First-principles data

Sn4SeS3 (Pm), sheet, 1 layer | HSE06@PBE | calculated smallest direct gap 1.501 eV; vs lab value: SnS0.75Se0.25 (alloy, orthorhombic, Pnma): smallest direct gap 1.2 eV (film, UV-Vis transmission)